First-principles data

* alpha-MgCl2 (R-3m, no. 166): HSE06+D3 calculated smallest direct gap 7.051 eV [expt.: band gap 9.2 eV]
* rutile GeO2 (P42/mnm), +1.6% uniaxial strain along [110]: PET-OMAD-S+D3(BJ) (machine-learned potential) volume 9.4 Å³/atom [expt.: unstrained GeO2 (P42/mnm): volume 9.26 Å³/atom (diffraction)]
* MnPtBr6 (R-3, no. 148): HSE (remark: doubtful: two programs disagree under PBEsol) density 5.630 g/cm³
* SrHfPt2 (P4/mmm, no. 123): RPA@r2SCAN formation energy -0.93 eV/atom
* GeBiTe3 (R-3, no. 148): rVV10 (remark: without LO-TO splitting) highest zone-center phonon 264 cm-1
* RaGa2Br6 (R3, no. 146): HSE06+D3(BJ) calculated band gap 4.19 eV
* Hf2CO (P4/nmm, no. 129): SevenNet-0 (machine-learned potential) formation energy -1.77 eV/atom
* LaSc2InN (P4/mmm, no. 123): BEEF-vdW formation energy -0.87 eV/atom